{"formula": "In3Al2P5", "sg": "No. 44", "experiment": "In3Al2P5 (alloy, P63mc): band gap = 2.23 eV (nanostructure, 300 K, photoluminescence)", "xc": "HSE03", "computed maximum gap around the Fermi energy [eV]": 2.098, "computed HOMO-LUMO gap [eV]": 2.098}
{"formula": "Cu2GaAlO4", "sg": "No. 12", "case": "neutral Cu vacancy, +2.4% biaxial strain in the (10-10) plane, 32-atom supercell", "experiment": "undoped CuAl0.5Ga0.5O2 (alloy, R-3m): band gap = 2.84 eV (optical absorption)", "xc": "r2SCAN0", "computed maximum gap around the Fermi energy [eV]": 1.849, "computed HOMO-LUMO gap [eV]": 0.000, "net μ_spin per cell [μ_B]": 1, "largest local magnetic moment (spin contribution) [μ_B]": 0.384}
{"formula": "rhombohedral B4C", "case": "neutral C vacancy (2-fold site), 60-atom supercell", "experiment": "undoped B4C (R-3m): band gap = 2.09 eV (optical measurements)", "xc": "HSEsol", "computed maximum gap around the Fermi energy [eV]": 1.033, "computed HOMO-LUMO gap [eV]": 1.033}
{"formula": "W2Mo2S5Se3", "sg": "No. 156", "xc": "GFN1-xTB (tight binding)", "remark": "doubtful: it relaxed to a cell whose proportions differ from the given one's by over 8%", "computed maximum gap around the Fermi energy [eV]": 0.979, "computed HOMO-LUMO gap [eV]": 0.979}
{"formula": "Li4Cd2SiGeO8", "sg": "Pm", "case": "neutral Li vacancy (site 1 of 2), 32-atom cell", "xc": "HSEsol", "computed maximum gap around the Fermi energy [eV]": 3.690, "computed HOMO-LUMO gap [eV]": 0.164, "net μ_spin per cell [μ_B]": 1, "largest local magnetic moment (spin contribution) [μ_B]": 0.382}
{"formula": "BaSnF6", "sg": "No. 148", "xc": "DFT-PBEsol", "computed maximum gap around the Fermi energy [eV]": 5.695, "computed HOMO-LUMO gap [eV]": 5.695}
{"formula": "β-Si3N4", "sg": "P63/m", "experiment": "Si3N4 (amorphous): band gap = 5.0 eV (stoichiometric)", "xc": "mBJ", "computed maximum gap around the Fermi energy [eV]": 5.726, "computed HOMO-LUMO gap [eV]": 5.726}
{"formula": "WMoSe2Te2", "sg": "No. 156", "case": "Se-site S (next to 3 Mo), 1-in-8 replacement", "xc": "HSE06@PBE", "computed maximum gap around the Fermi energy [eV]": 1.101, "computed HOMO-LUMO gap [eV]": 1.101}
{"formula": "Ga4TeSeS2", "sg": "No. 156", "xc": "HSE06@PBE", "computed maximum gap around the Fermi energy [eV]": 1.089, "computed HOMO-LUMO gap [eV]": 1.089}
{"formula": "HfZnO3", "sg": "No. 155", "case": "neutral O interstitial, 40-atom supercell", "xc": "HSE06@PBE", "computed maximum gap around the Fermi energy [eV]": 5.426, "computed HOMO-LUMO gap [eV]": 5.426}
{"formula": "ZrTi3O8", "sg": "No. 10", "xc": "DFT-PBE", "computed maximum gap around the Fermi energy [eV]": 1.932, "computed HOMO-LUMO gap [eV]": 1.932}
{"formula": "Li16SBr11Cl4", "sg": "No. 1", "xc": "DFT-HSE06", "computed maximum gap around the Fermi energy [eV]": 4.093, "computed HOMO-LUMO gap [eV]": 1.956, "largest local magnetic moment (spin contribution) [μ_B]": 0.493}
{"formula": "PbSnTe2", "sg": "No. 2", "xc": "DFT-PBEsol", "computed maximum gap around the Fermi energy [eV]": 0.363, "computed HOMO-LUMO gap [eV]": 0.363}
{"formula": "chalcopyrite BeSiAs2", "sg": "I-42d", "xc": "DFT (LDA)", "computed maximum gap around the Fermi energy [eV]": 0.939, "computed HOMO-LUMO gap [eV]": 0.939}
{"formula": "CuHFCl", "sg": "R3m", "case": "under -1% of biaxial strain in the (0001) plane (on the ordered crystal's own axes)", "xc": "PBE+D3(BJ)", "computed maximum gap around the Fermi energy [eV]": 1.171, "computed HOMO-LUMO gap [eV]": 1.171}
{"formula": "MgZnGe2O6", "sg": "No. 26", "case": "neutral Mg-on-Zn antisite, 40-atom supercell", "xc": "HSE06@PBE", "computed maximum gap around the Fermi energy [eV]": 3.889, "computed HOMO-LUMO gap [eV]": 3.889}